Computed values

Compound & Symmetry & System & Method & Remark & Average volume per atom [A^3/atom] & experimental value \\
\hline
Mn2PdGe & P4/mmm & - & HSE03 & - & 16 & - \\
NiGe & Pmmn & - & DFT-PBEsol & - & 13 & NiGe (Pnma): volume = 13.40 Å³/atom (diffraction) \\
RuSi & P21/c & - & optB88-vdW & - & 14 & - \\
BaGeS2 & Pm & - & WC & - & 25 & - \\
SnZnSe2 & P63mc & - & r2SCAN+rVV10 & - & 27 & - \\
BaMgCdSb2 & F222 & - & MACE-MPA-0 (machine-learned potential) & - & 32 & - \\
antiperovskite Mg3NAs & Pm-3m & - & PET-OMAD-S (machine-learned potential) & - & 15 & - \\
BaYF5 & P4/mmm & (001) in-plane biaxial strain of -2.25% & SevenNet-l3i5 (machine-learned potential) & - & 14 & - \\
LaZn5P & P4/mmm & - & DFT-PBEsol & - & 19 & - \\
Cu2ZnSnS4 & I-4 & -3% uniaxial strain along [001] & PET-OMat-S+D3(BJ) (machine-learned potential) & - & 19 & unstrained Cu2ZnSnS4 (I-4): volume = 20.02 Å³/atom (293 K, diffraction) \\
Li2H6S3O & Cm & - & rVV10 & - & 14 & - \\
Ge7C3 & Imm2 & - & SG4 & - & 16 & - \\
Mg4ZnCdS6 & C2/m & - & PET-OMAD-S (machine-learned potential) & - & 18 & - \\
SnGeC2 & Cmmm & - & SOGGA11 & - & 14 & - \\
φ-AgIn2 & I4/mcm & - & DFT-HSE06 & - & 23 & volume = 22.17 Å³/atom (diffraction) \\
wurtzite InP & - & - & DFT-PBEsol & - & 25 & InP (F-43m): volume = 25.41 Å³/atom (diffraction) \\
KIrSe2 & R3m & - & TM & - & 23 & - \\
CsCl-type RhIn & - & (110) in-plane biaxial strain of -0.8% & OFR2 & - & 16 & unstrained RhIn (Pm-3m): volume = 16.32 Å³/atom (diffraction) \\
Nb2AsP & Cm & - & PET-MAD-S 1.6 (machine-learned potential) & - & 17 & - \\
LiAuO2 & Cmcm & - & vdW-DF2 & - & 14 & - \\
SrCu2Se2 & I4/mmm & - & PBEsol+D3 & - & 19 & - \\
Ag3InSnBi & R3 & - & MACE-MPA-0 (machine-learned potential) & doubtful & 23 & - \\
Mg6SSe2Te3 & Pm & (100) in-plane biaxial strain of +1.2% & DFT-PBEsol & - & 29 & - \\
MgAl2B6 & P6/mmm & - & PET-OMat-S (machine-learned potential) & - & 9 & - \\
V4Rh & C2/m & - & BEEF-vdW & - & 14 & - \\
Hf4O2AsTe & P-6m2 & - & SevenNet-l3i5 (machine-learned potential) & doubtful: it relaxed to a cell whose proportions differ from the given one's by over 8% & 16 & - \\
Ge3Sn2Se4Te & R3m & - & DFT-PBEsol & - & 24 & - \\
MoW2N3 & Cm & - & DFT-r2SCAN & - & 10 & - \\
Zr6C2B & P-31m & - & DFT-r2SCAN & - & 18 & - \\
chalcopyrite CuGaSe2 & I-42d & at 1 GPa & DFT-r2SCAN & - & 22 & CuGaSe2 (I-42d) at ambient pressure: volume = 21.76 Å³/atom (293 K, diffraction) \\
GaAlN2 & R-3m & pressure: 8 GPa & DFT-r2SCAN & - & 9 & - \\
HfZrGe2O8 & I-4m2 & (100) in-plane biaxial strain of -0.8% & PET-MAD-S 1.6 (machine-learned potential) & - & 12 & - \\